With GW (G0W0@PBE), we obtain for SnGe3S2Se2 (Pm) (+2.4% [010] uniaxial strain) a calculated band gap of 1.08 eV.

When PbSnO3 (Fd-3m) is measured, the band gap is 2.8 eV (powder, UV-vis diffuse reflectance). Calculations on PbSnO3 (Amm2) with HSE06 yield a calculated band gap of 2.19 eV.

In the lab, TaO2F (Pm-3m) at ambient pressure shows an optical gap of 4.1 eV (powder, diffuse reflectance). With PBE, we obtain for TaO2F (tantalum dioxyfluoride) (P42/mmc) (external pressure of 3 GPa) a calculated band gap of 2.10 eV.

Calculations on Sn2Ge2SSe3 (Pm) (+1.8% shear strain between [010] and [001]) with LDA yield a calculated band gap of 0.52 eV.

Calculations on GaBNP (P3m1) with HSE06 yield a calculated band gap of 1.35 eV.

With r2SCAN, we obtain for RuFeIn2 (P4/mmm) (external pressure of 6 GPa) a calculated band gap of 0.00 eV.

With PBEsol, we obtain for AuCu3Sn4 (Pmma) (-2% isotropic strain within the (001) plane) a calculated band gap of 0.00 eV.

In experiments on unstrained Zr0.5Ti0.5O2 (alloy, Pbcn), the band gap is 3.65 eV (diffuse reflectance at room temperature). Calculations on ordered Zr0.5Ti0.5O2 (Pmn21) (+3% strain along [100], no Poisson relaxation) with PBE yield a calculated band gap of 3.19 eV.

Calculations on GeBi3SbSe7 (P3m1) with LDA (remark: doubtful: the gap is so narrow that the bands may be crossed or inverted) yield a calculated band gap of 0.09 eV.

Calculations on GaAlPSb (Pmm2) with PBEsol yield a calculated band gap of 0.22 eV.

Experiment gives unstrained MgSiN2 (wurtzite-type superstructure, orthorhombic, Pna21) a band gap of 5.6 eV (powder, X-ray absorption and emission spectroscopy). With rSCAN, we obtain for MgSiN2 (magnesium silicon nitride) (R3m) (-3% isotropic strain within the (0001) plane) a calculated band gap of 2.02 eV.

With PBE+D3, we obtain for ordered InSe0.75S0.25 (P3m1) (P3m1 configuration, 17% heteroatomic pairs) a calculated band gap of 0.40 eV.

In experiments on In0.5Ga0.5N (alloy, wurtzite, P63mc), the band gap is 1.75 eV (film, 295 K, optical absorption). Calculations on ordered In0.5Ga0.5N (P3m1) with PBE0 yield a calculated band gap of 1.83 eV.

With PBEsol, we obtain for ScLuO3 (R3c) a calculated band gap of 4.39 eV.

With PBEsol, we obtain for WMo2N3 (P-3m1) (+3% biaxial strain in the (0001) plane, other dimensions held) a calculated band gap of 0.00 eV.

Calculations on TiTaO4 (P-4m2) (external pressure of 16 GPa) with RPBE yield a calculated band gap of 0.00 eV.

Calculations on NbW2MoSe8 (Pmm2) (under biaxial strain of +1.5% in the (010) plane, other dimensions fixed) with PBE+D3(BJ) yield a calculated band gap of 0.00 eV.

With LDA, we obtain for ordered In0.5Ga0.5S (P-6m2) (+0.75% isotropic strain within the (0001) plane) a calculated band gap of 0.80 eV.

With HSE06@PBE, we obtain for ordered PtS1.5Se0.5 (P3m1) a calculated band gap of 0.96 eV.

When LaPd2As2 (I4/mmm) is measured, the band gap is 0 eV (ThCr2Si2 type, collapsed tetragonal, a metal, no gap). Calculations on ThCr2Si2-type LaPd2As2 with PBE yield a calculated band gap of 0.00 eV.

Calculations on B1 iron(II) oxide (+4.5% strain along [111], no Poisson relaxation) with r2SCAN yield a calculated band gap of 0.00 eV.

With PBE, we obtain for L12 Ni3Fe (+2.4% isotropic strain within the (110) plane) a calculated band gap of 0.00 eV.

Calculations on Hf2ZrTiN4 (Pmm2) (+1% isotropic strain within the (001) plane) with PBE yield a calculated band gap of 0.00 eV.

Calculations on ScTaO4 (I41/a) (+2.25% shear strain between [110] and [001]) with r2SCAN yield a calculated band gap of 4.27 eV.